## Si<sub>5</sub>C (P3m1), at 6 GPa
DFT (PBEsol) results
V/N: 15.7 Å^3/atom

## TlSe-type KInS2 (I4/mcm)
AM05 results
theoretical minimum direct energy gap: 2.283 eV

## Sr4AsI5 (C2/m)
HSE06 hybrid DFT results
theoretical E<sub>g</sub>: 2.70 eV

## Sn<sub>4</sub>Te<sub>4</sub>SeS (P2/m)
DFT-LDA results
formation energy from the elements: -0.28 eV/atom

## yttrium nitride Y<sub>3</sub>N<sub>2</sub> (R-3m), on the lattice of Sc3N2
HSE06 hybrid DFT results
electronic DOS in a window of about ±0.2 eV centered on the Fermi energy: 0.378 states/eV per atom

## potassium lead antimonide KPbSb (P6<sub>3</sub>mc)
LAK results
formation energy from the elements: -0.44 eV/atom

## yttrium indium selenide Y<sub>2</sub>InSe (R-3m)
WC results
electronic DOS in a window of about ±0.2 eV centered on the Fermi energy: 0.464 states/eV per atom
⟨v<sub>F</sub>⟩: 4.831 10⁵ m/s

## aluminum antimonide AlSb (P6<sub>3</sub>/mmc)
DFT-LDA results
lowest zone-center optical phonon frequency (negative if imaginary): 104.3 cm-1

## Y-Zn-Al compound YZn<sub>2</sub>Al<sub>2</sub> (I4/mmm)
MS-PBEl results
remark: doubtful: it includes the strain energy of another functional's geometry
formation energy from the elements: -0.44 eV/atom

## Ta-Cr-Co compound Ta<sub>2</sub>CrCo (Fm-3m)
HSE06 hybrid DFT results
theoretical E<sub>g</sub>: 0.00 eV

## TiMoNi (I4mm)
AM05 results
electronic DOS in a window of about ±0.2 eV centered on the Fermi energy: 0.935 states/eV per atom
⟨v<sub>F</sub>⟩: 2.758 10⁵ m/s
Drude ħω_p (rms average over x, y and z): 4.207 eV
basal-plane Drude plasma energy ħω_p: 4.283 eV
intraband plasma frequency ω<sub>p</sub> (E ∥ c): 4.052 eV
orientationally averaged ρλ figure of merit: 10.95 10⁻¹⁶ Ω m²

## NbSn3S8 (P-3m1), at 0.5 GPa
rVV10 results
remark: without LO-TO splitting
highest Γ-point phonon frequency: 324 cm-1

## Mg2AgSb (Fm-3m)
DFT-LDA results
lowest zone-center optical phonon frequency (negative if imaginary): 67.24 cm-1

## barium iridium germanide BaIrGe (P4/nmm)
DFT (PBEsol) results
unit cell dimension a: 4.181 Å
cell length c: 9.400 Å
density ρ: 8.129 g/cm^3
average nearest-neighbor distance: 2.745 Å
shortest Ge nearest-neighbour distance: 2.470 Å
maximum first-shell bond length around germanium: 2.470 Å

## NaLiSeO4 (I-4)
HSE06 hybrid DFT results
lowest zone-center optical phonon frequency (negative if imaginary): 126.3 cm-1

## fluorite CdF<sub>2</sub>
GW (G0W0 from PBE) results
theoretical minimum direct energy gap: 6.154 eV
observed: smallest direct gap 8.4 eV

## magnesium copper telluride MgCuTe<sub>2</sub> (Amm2)
WC results
theoretical E<sub>g</sub>: 0.00 eV

## Li-Ca-Ru-Ga compound LiCaRuGa<sub>3</sub> (R3m), +0.75% biaxial strain in the (0001) plane
OFR2 results
electronic DOS in a window of about ±0.2 eV centered on the Fermi energy: 0.622 states/eV per atom

## Pd (Fm-3m), -1.5% biaxial strain in the (111) plane
GFN1-xTB (tight binding) results
V/N: 15.7 Å^3/atom
observed: unstrained Pd (Fm-3m): volume 14.75 Å³/atom (diffraction)

## Pd-Cu-Zn compound Pd<sub>2</sub>CuZn (P4mm)
r2SCAN+rVV10 results
remark: doubtful: it relaxed to a cell whose proportions differ from the given one's by over 8%
electronic DOS in a window of about ±0.2 eV centered on the Fermi energy: 0.340 states/eV per atom
⟨v<sub>F</sub>⟩: 6.726 10⁵ m/s

## francium cadmium hydride Fr<sub>2</sub>CdH<sub>4</sub> (I4/mmm), +1.8% shear strain between [001] and [110]
HSE06 hybrid DFT results
average nearest-neighbor distance: 2.354 Å
shortest H nearest-neighbour distance: 1.927 Å
maximum first-shell bond length around hydrogen: 2.242 Å

## Hg3Sb2Br2 (P-1)
r2SCAN+D3(BJ) results
formation energy from the elements: -0.32 eV/atom

## GaAlB<sub>2</sub>N<sub>4</sub> (R3m)
DFT-LDA results
conduction-band effective mass: 0.42 m_0

## V<sub>2</sub>CAl (R-3m), on the lattice of V2CSn
HSE06 hybrid DFT results
theoretical E<sub>g</sub>: 0.00 eV
observed: unstrained V2CAl (MAX phase): band gap 0 eV (metallic, no gap)

## half-Heusler YPtSb
TM results
V/N: 23.3 Å^3/atom
observed: volume 23.05 Å³/atom (diffraction)

## Co2Al5 (C2/m)
DFT-LDA results
V/N: 12.5 Å^3/atom
observed: Co2Al5 (P63/mmc): volume 13.67 Å³/atom (diffraction)

## PbO2 (I4/m), -4.5% uniaxial strain along [110], other dimensions held
HSE06 hybrid DFT results
theoretical E<sub>g</sub>: 1.64 eV
observed: unstrained PbO2 (β, P42/mnm): optical gap 1.7 eV

## Ca<sub>4</sub>GeP (P4/mmm)
HSE06 hybrid DFT results
electronic DOS in a window of about ±0.2 eV centered on the Fermi energy: 0.354 states/eV per atom

## indium gallium aluminum phosphide In<sub>2</sub>Ga<sub>4</sub>AlP<sub>7</sub> (Imm2), +2% uniaxial strain along [100], other dimensions held
r2SCAN meta-GGA results
lowest zone-center optical phonon frequency (negative if imaginary): 54.00 cm-1
relative permittivity ε<sub>r</sub> (electronic contribution, averaged over directions): 9.303
static refractive index n(0) averaged over directions: 3.050

## Ti-Fe-Zn compound Ti<sub>3</sub>Fe<sub>2</sub>Zn (P4/mmm), at 5 GPa
HSEsol results
electronic DOS in a window of about ±0.2 eV centered on the Fermi energy: 0.159 states/eV per atom

## cesium silver carbide CsAgC<sub>2</sub> (P4/mmm)
HSE06 hybrid DFT results
theoretical E<sub>g</sub>: 3.47 eV

## W2Se3Te (P-6m2)
r2SCAN+D3(BJ) results
remark: doubtful
orientationally averaged effective hole mass (harmonic average): 0.767 m_0